Computed values

| crystal | space group | case | measured | method | result |
|---|---|---|---|---|---|
| Al4S2SeTe | P3m1 | +1% biaxial strain parallel to (0001) | - | r²SCAN+D3(BJ) | computed lowest direct bandgap 1.845 eV |
| YTaO4 | P-4m2 | on the lattice of InTaO4 | YTaO4 (P2/c): optical gap = 5.1 eV (at an unstated temperature, from absorption and luminescence, on a powder) | HSE06@PBE | computed bandgap energy 4.44 eV |
| AlCr4CuS8 | F-43m | under 3 GPa | - | DFT-PBE | volume 17.1 Å³ per atom |
| AlN2Sc | I41/amd | - | - | DFT-PBEsol | computed lowest direct bandgap 0.934 eV |